DFT-PBEsol gives IrSbS (Pca21) a V/N of 18 Å^3/atom. Experimentally, it has a volume of 18.23 Å³/atom (diffraction).

DFT-PBEsol gives SrPb3Te4 (Cmmm) a V/N of 34 Å^3/atom.

DFT-r2SCAN gives wolframite-type NiMoO4 (-2% isotropic strain within the (010) plane) (remark: not the ground state) a V/N of 10 Å^3/atom.

DFT-r2SCAN predicts that 2H-ZnS ([1-100] axis strained uniaxially by -1.5%) has a V/N of 19 Å^3/atom. When unstrained ZnS (P63mc) is measured, the volume is 19.81 Å³/atom (diffraction).

PET-OMAD-S (machine-learned potential) predicts that CaTa2O6 (C2/m) has a V/N of 14 Å^3/atom. Experimentally, CaTa2O6 (Pnma) has a volume of 12.41 Å³/atom (diffraction).

r²SCAN+D3(BJ) gives SbI3Br2Cl6 (P-1) a V/N of 33 Å^3/atom.

PET-MAD-S 1.6 (machine-learned potential) gives B2 PdAl (Pm-3m) (+1.2% isotropic strain within the (001) plane) a V/N of 14 Å^3/atom.

DFT-PBEsol gives In2GaN2As (P3m1) a V/N of 18 Å^3/atom.

PET-OMat-S (machine-learned potential) gives scheelite-type ScVO4 (I41/a) (+0.75% biaxial strain in the (001) plane) a V/N of 11 Å^3/atom. In the lab, unstrained ScVO4 (I41/amd) shows a volume of 11.79 Å³/atom (296 K, diffraction).

Hartree-Fock gives Ca2ScAuO6 (Fm-3m) a V/N of 13 Å^3/atom.

DFT-PBEsol gives HfIrCu (Cmcm) (-1.5% isotropic strain within the (010) plane) a V/N of 16 Å^3/atom.

BEEF-vdW gives TiOsTl2 (F-43m) a V/N of 20 Å^3/atom.

GFN1-xTB (tight binding) gives GaAl2P3 (Imm2) ([100] axis strained uniaxially by -1%) a V/N of 22 Å^3/atom.

DFT-PBEsol predicts that Ge2SnTeS3 (Cm) has a V/N of 24 Å^3/atom.

PET-OMAD-S (machine-learned potential) gives CrB-type VB (Cmcm) a V/N of 9 Å^3/atom. Measurements on VB (Cmcm) find a volume of 9.16 Å³/atom (295 K, diffraction).

DFT-r2SCAN predicts that RaCd2As2 (P-3m1) has a V/N of 29 Å^3/atom.